1. Sc2Se2Te, isolated sheet, biaxially strained in plane by +1.5%: PBE average nearest-neighbor distance 2.766 Å, vertical distance between the top and bottom atoms 6.384 Å, shortest center-to-vertex distance in the Sc coordination polyhedron 2.642 Å, longest Sc–neighbour distance in the first coordination sphere 2.910 Å
2. Al4P2AsSb [Pmm2, no. 25], (010) biaxial strain, ε∥ = -3%, ε⊥ = 0: PET-OMat-S (machine-learned potential) lowest optical-branch frequency at the BZ center (negative for an imaginary mode) 64.49 cm^-1
3. cubic TaNaO3: HSE06@PBE calculated energy band gap 4.14 eV [measured: TaNaO3 (perovskite, Pnma): band gap 4.0 eV (powder, diffuse reflectance)]
4. Ga4NP3 [P-4m2, no. 115]: revPBE+D3(BJ) atomic volume 18.0 A^3/atom
5. InB5As6 [Amm2], at 6 GPa: rev-vdW-DF2 DOS near EF (about ±0.4 eV) 0.145 states/eV per atom
6. Ba8As4OH2 [I4/mmm, no. 139]: revPBE+D3(BJ) reciprocal of the direction-averaged inverse hole effective mass 0.315 mₑ
7. BiSrSi2 [P4/mmm, no. 123], P = 0.5 GPa: r2SCAN calculated energy band gap 0.00 eV
8. In3P2As [Imm2, no. 44]: PBE+D3(BJ) CBM effective mass 0.03 mₑ
9. ordered Zr0.5Ti0.5Se2 [I-4m2, no. 119], -1.5% uniaxial strain parallel to [100]: PBEsol atomic volume 23.3 A^3/atom [measured: unstrained Zr0.5Ti0.5Se2 (P2/m): volume 23.13 Å³/atom (diffraction)]
10. Ti6C5N [C2/m, no. 12]: LDA E_form -1.17 eV per atom
11. TaScSn2O6 [P4/mmm, no. 123]: mBJ CBM effective mass 0.32 mₑ
12. CdFeCs2Ge6N6 [Fm-3m, no. 225]: LDA calculated energy band gap 1.55 eV
13. NiPdGe2 [P21/m, no. 11], (001) in-plane biaxial strain of -0.5%: PBE longest Ni–neighbour distance in the first coordination sphere 2.948 Å, ε⊥ (normal to the (001) plane) 0.615 %
14. tetragonal GeS2 [I-42d, no. 122]: LDA bulk modulus B0 28 GPa [measured: GeS2 (amorphous): bulk modulus 13.5 GPa]
15. AgHf [P4/nmm, no. 129]: r2SCAN DOS near EF (about ±0.2 eV) 0.519 states/eV per atom, mean magnitude of the group velocity on the Fermi surface 4.841 10⁵ m/s
16. In2NP [R3m, no. 160]: PBEsol atomic volume 20.1 A^3/atom
17. AlCNi3 [Pm-3m, no. 221]: PBEsol DOS near EF (about ±0.2 eV) 0.407 states/eV per atom
18. NiAs3O9 [Cc, no. 9]: r2SCAN largest local magnetic moment (spin contribution) 1.060 μB
19. Bi2NClI2 [P-4m2, no. 115]: SevenNet-l3i5 (machine-learned potential) lowest optical-branch frequency at the BZ center (negative for an imaginary mode) -217.0 cm^-1
20. ordered MoS1.75Se0.25 [Cm, no. 8], +0.5% uniaxial strain parallel to [010]: r2SCAN+D3(BJ) atomic volume 18.2 A^3/atom
21. Mo3S4Se2, isolated sheet: HSE06@PBE (remark: doubtful) VBM depth below vacuum 5.53 eV
22. Cu3Zn2Ca [Cmmm, no. 65], -1.5% uniaxial strain parallel to [100]: r2SCAN a-axis lattice constant 5.146 Å, b 8.861 Å, unit-cell parameter c 4.100 Å, crystallographic density Dx 6.422 g/cc, average nearest-neighbor distance 2.593 Å, shortest center-to-vertex distance in the Ca coordination polyhedron 2.952 Å
23. Ni6PtFe [P4/mmm, no. 123]: r2SCAN DOS near EF (about ±0.2 eV) 0.993 states/eV per atom, degree of spin polarisation around EF -67.65 %, largest local magnetic moment (spin contribution) 3.090 μB
24. Sn2Sb2Te5 [R3m], +2% biaxial strain in the (0001) plane: LDA atomic volume 32.3 A^3/atom
25. Pt3Ti2Se10 [P-3m1, no. 164]: GFN1-xTB (tight binding) DOS near EF (about ±0.4 eV) 0.842 states/eV per atom
26. ZrSiC2 [Cm, no. 8]: PET-MAD-S 1.6 (machine-learned potential) bulk modulus B0 179 GPa
27. Sn4Ni3 [C2/m, no. 12], P = 1.5 GPa: PBE DOS near EF (about ±0.2 eV) 0.429 states/eV per atom
28. Ni2AsBi [P-6m2, no. 187], (0001) in-plane biaxial strain of +0.75%: PET-MAD-S 1.6 (machine-learned potential) strain energy 0.838 meV atom⁻¹, average of the two in-plane principal stresses (tension taken as positive) 1.088 GPa
29. ordered Sn0.75Si0.25 [P3m1, no. 156]: PBE atomic volume 32.1 A^3/atom
30. SnTiPb2O6 [I4/m, no. 87]: mBJ CBM effective mass 0.50 mₑ
31. ordered Ge0.3Si0.7 [Cm, no. 8], +1.2% uniaxial strain parallel to [100]: GFN1-xTB (tight binding) atomic volume 22.8 A^3/atom
32. B2NP [P-3m1, no. 164], P = 1 GPa: rVV10 atomic volume 10.7 A^3/atom